Calculations on GaIn2SeS3 (space group P3m1, #156) (uniaxially strained by +4.5% along [11-20], zero transverse strain) with LDA yield a calculated band gap Eg of 0.0 eV.
With PBEsol, we obtain for Ga2PAs (space group P3m1, #156) ((10-10)-plane biaxial strain: -1%) a lowest ω_opt(Γ) (< 0 if imaginary) of 59.26 1/cm.
Calculations on LiFeAs (space group P4/nmm) (on the lattice of LiFeP) with PBEsol yield a calculated band gap Eg of 0.0 eV.
With PBE, we obtain for Fe3SSe2 (space group P-6m2, #187) a DOS near EF (about ±0.4 eV) of 1.125 states/eV per atom, a spin polarisation near the Fermi level of -42.35 % and a maximum atom-resolved spin moment of 2.649 Bohr magnetons.
Calculations on ZnNiO2 (space group P1, #1) with PBE (remark: doubtful) yield a maximum atom-resolved spin moment of 1.397 Bohr magnetons.
Calculations on A15 Cr3Si with PBEsol yield a DOS near EF (about ±0.2 eV) of 0.655 states/eV per atom.
With RPBE, we obtain for PbRe6GeC2 (space group P4/mmm, #123) a DOS near EF (about ±0.2 eV) of 0.974 states/eV per atom.
Calculations on TiMg2O4 (space group P4122, #91) (-4.5% biaxial (001) strain at constant perpendicular cell length) with r2SCAN yield a calculated band gap Eg of 4.1 eV.
Calculations on In5P4Sb (space group Imm2) with revPBE+D3(BJ) (remark: doubtful: it includes the strain energy of another functional's geometry) yield a ΔHf of -0.1 eV atom⁻¹.
Calculations on NaCl-type ZrAs with PBE yield an atomic volume of 20 Å³ per atom. When ZrAs (P63/mmc) is measured, the volume is 20.16 Å³/atom (diffraction).
With PBE, we obtain for AlInCu2O4 (space group P-3m1, #164) a unit-cell edge length a of 3.104 Å, a lattice parameter c of 11.65 Å, a mass per unit volume of 5.689 g/cm3 and an average nearest-neighbor distance ⟨dNN⟩ of 1.917 Å.
Calculations on Al6GaN7 (space group R3m, #160) ((0001)-plane biaxial strain: -3%) with r2SCAN+D3(BJ) yield an electron effective mass m* of 0.38 m_0.
With HSE06, we obtain for calcite-type GaBO3 a calculated lowest direct bandgap of 6.301 eV.
Calculations on Ni2SeO (space group P4/mmm, #123) with WC yield a DOS near EF (about ±0.2 eV) of 0.879 states/eV per atom, an average Fermi velocity of 4.383 10⁵ m/s, a spin polarisation near the Fermi level of -10.44 % and a maximum atom-resolved spin moment of 0.652 Bohr magnetons.
Calculations on SnHfS4 (space group R-3m, #166) with r2SCAN yield a DOS near EF (about ±0.2 eV) of 0.548 states/eV per atom.
With PBE+D3(BJ), we obtain for O3-NiO2 ((0001)-plane biaxial strain: +2.4%) a lattice strain Δd/d0 of the (0001) planes of -1.412 %.
With r2SCAN, we obtain for ZnLiCsF4 (space group P4/mmm, #123) a calculated band gap Eg of 4.7 eV.
With rev-vdW-DF2, we obtain for ScHO2 (space group Cmc21, #36) (2 GPa) an atomic volume of 10 Å³ per atom.
Calculations on SnCu2Ag (space group Fm-3m, #225) ((111)-plane biaxial strain: +4.5%) with PET-MAD-S 1.6 (machine-learned potential) yield an atomic volume of 17 Å³ per atom.
Calculations on orthorhombic CrLuO3 ((001)-plane biaxial strain: +3%) with PBEsol (remark: not the ground state) yield a unit-cell edge length a of 5.659 Å, a cell parameter along the b axis of 7.649 Å, a lattice parameter c of 4.979 Å, a mass per unit volume of 8.475 g/cm3, an average nearest-neighbor distance ⟨dNN⟩ of 2.025 Å and a minimum first-shell distance around Lu of 2.175 Å. Experimentally, CrLuO3 (orthorhombic perovskite (GdFeO3 type), Pnma) has a = 5.502, b = 7.481, c = 5.179 Å (295 K, Pnma setting, neutron powder diffraction, on the paper's own axes).
Calculations on SnSiGe2 (space group P3m1, #156) (P3m1 ordering, 25% unlike pairs) with PET-OMat-S (machine-learned potential) yield an energy relative to the P31m ordering of 0.239 meV atom⁻¹.
Calculations on Co2Ir2Ru (space group I4/mmm, #139) with r2SCAN+rVV10 (remark: doubtful: it includes the strain energy of another functional's geometry) yield a ΔHf of 0.0 eV atom⁻¹.
With PBEsol, we obtain for GeIn2S2Te2 (space group I-4m2, #119) a mass per unit volume of 5.943 g/cm3, an average nearest-neighbor distance ⟨dNN⟩ of 2.661 Å, a unit-cell edge length a of 5.830 Å, a lattice parameter c of 10.22 Å and a mean distance between the indium site and the 6 closest atoms of 2.854 Å.
With PBEsol, we obtain for beta-FeB (-2.25% biaxial (001) strain at constant perpendicular cell length) a net magnetic moment μ of 0.6 μB per atom. Experiment gives unstrained FeB (FeB type, Pnma) a saturation moment per atom of 0.56 μB (bulk magnetic measurements).